DFT results

- orthorhombic TaW₃ (space group Immm, #71): PBEsol transverse speed of sound in a polycrystal 2.649 km/s, elastic Debye temperature 349.2 K
- monoclinic Hf₂Zr₂TiCrN₆ (space group C2, #5): PET-OMat-S (machine-learned potential) (remark: not the ground state) transverse speed of sound in a polycrystal 3.688 km/s, elastic Debye temperature 547.6 K
- monoclinic CdSbO₂I (space group P2₁/m, #11): r²SCAN transverse speed of sound in a polycrystal 1.525 km/s, elastic Debye temperature 185.6 K
- tetragonal AgAu₅TaNbS₈ (space group P4̄m2, #115): PBEsol transverse speed of sound in a polycrystal 1.728 km/s, elastic Debye temperature 195.4 K
- orthorhombic La₂WN₄ (space group Fddd, #70): PBEsol transverse speed of sound in a polycrystal 2.204 km/s, elastic Debye temperature 289.8 K
- orthorhombic Pt₃Au₆Zn₂Hg (space group Cmm2, #35): PET-OMat-S (machine-learned potential) transverse speed of sound in a polycrystal 1.129 km/s, elastic Debye temperature 148.4 K
- InAl3P3Sb (space group P3m1): HSE06 transverse speed of sound in a polycrystal 3.340 km/s, elastic Debye temperature 384.6 K
- rhombohedral HfZrCrMo₃ (space group R3m, #160): PET-OMat-S (machine-learned potential) transverse speed of sound in a polycrystal 2.447 km/s, elastic Debye temperature 316.3 K
- NaCl-type gallium(III) nitride: PBEsol transverse speed of sound in a polycrystal 4.559 km/s, elastic Debye temperature 712.0 K; vs experimental value: GaN (P63mc): transverse speed of sound 4.44 km/s (from the single-crystal elastic constants), Debye temperature 592 K (calorimetric, T→0 limit from published cryogenic heat capacities)
- tetragonal Mg₂Sc₆FeCo₃ (space group I4mm, #107): PET-OMat-S (machine-learned potential) transverse speed of sound in a polycrystal 3.004 km/s, elastic Debye temperature 379.3 K
- Na2YBiO4 (space group P2/m): HSE06 transverse speed of sound in a polycrystal 2.841 km/s, elastic Debye temperature 386.1 K
- monoclinic Ba₂SrPbTe₃S (space group Pm, #6): PBEsol transverse speed of sound in a polycrystal 1.815 km/s, elastic Debye temperature 181.9 K
- rhombohedral Mg₂SnGeO₆ (space group R3, #146): PET-OMAD-S (machine-learned potential) transverse speed of sound in a polycrystal 4.073 km/s, elastic Debye temperature 615.2 K
- monoclinic TaNb₃Ga₂B₂ (space group Cm, #8): PET-OMat-S (machine-learned potential) transverse speed of sound in a polycrystal 3.259 km/s, elastic Debye temperature 433.6 K
- monoclinic ordered Rb₁.₂₅Na₀.₇₅S (space group Pm, #6): PBEsol transverse speed of sound in a polycrystal 1.822 km/s, elastic Debye temperature 195.3 K
- monoclinic LuYO₃ (space group P2/m, #10): GAM transverse speed of sound in a polycrystal 2.142 km/s, elastic Debye temperature 300.4 K
- orthorhombic Be₂Cd₂SeTe₃ (space group Amm2, #38): PBEsol transverse speed of sound in a polycrystal 2.030 km/s, elastic Debye temperature 227.5 K
- rhombohedral In₃Al₂P₃As₂ (space group R3m, #160): PBEsol transverse speed of sound in a polycrystal 2.795 km/s, elastic Debye temperature 320.2 K
- MnInAl (space group P42/mmc): PBEsol (remark: not the ground state) transverse speed of sound in a polycrystal 3.108 km/s, elastic Debye temperature 391.7 K
- AuGeAs2 (space group C2/m): PBEsol transverse speed of sound in a polycrystal 1.997 km/s, elastic Debye temperature 246.8 K
- cubic ordered MgTe₀.₂₅S₀.₇₅ (space group P4̄3m, #215): vdW-DF3-opt2 transverse speed of sound in a polycrystal 2.533 km/s, elastic Debye temperature 289.2 K
- rhombohedral GaAlB₂N₄ (space group R3m, #160): PBEsol transverse speed of sound in a polycrystal 5.614 km/s, elastic Debye temperature 916.5 K
- monoclinic CsRb₃Au₂HCl (space group Pm, #6): PBEsol transverse speed of sound in a polycrystal 1.113 km/s, elastic Debye temperature 111.1 K
- Pt7Ni2 (space group P-31m): PBEsol transverse speed of sound in a polycrystal 2.173 km/s, elastic Debye temperature 300.4 K